DFT results

Within r2SCAN, calcium magnesium nitride (#164) is found to have a calculated smallest direct gap of 2.777 eV. Experiment gives it a band gap of 3.25 eV (powder, optical reflectance). Cs2GeCl6 (Fm-3m) was studied in HSE06@PBE, where its calculated smallest direct gap equals 3.509 eV. wurtzite ZnS (P63mc) (-3% biaxial strain in the (11-20) plane, other dimensions held) was studied in rev-vdW-DF2, where its calculated smallest direct gap equals 2.470 eV. Experimentally, unstrained ZnS (2H, P63mc) has a band gap of 3.91 eV (2 K, gap at Gamma). ZnO (F-43m) was studied in PBE+D3(BJ), where its calculated smallest direct gap equals 0.696 eV. In experiments on it, the band gap is 3.27 eV (zinc blende). Within HSE06@PBE, zinc-blende CdSe (F-43m) (+2.4% biaxial strain in the (001) plane) is found to have a calculated smallest direct gap of 1.224 eV. When unstrained CdSe (zincblende, F-43m) is measured, the band gap is 1.67 eV. ilmenite potassium metaantimonate was studied in HSE06@PBE, where its calculated smallest direct gap equals 4.719 eV. zinc-blende AlAs (F-43m) (+0.75% biaxial strain in the (110) plane) was studied in HSE03, where its calculated smallest direct gap equals 2.527 eV. When unstrained AlAs (F-43m) is measured, the smallest direct gap is 3.1 eV (300 K, at Gamma). Within GW (G₀W₀@PBE), PbF2 (Fm-3m) is found to have a calculated smallest direct gap of 6.554 eV. In the lab, PbF2 (Fm-3m) shows a band gap of 5.0 eV (cubic).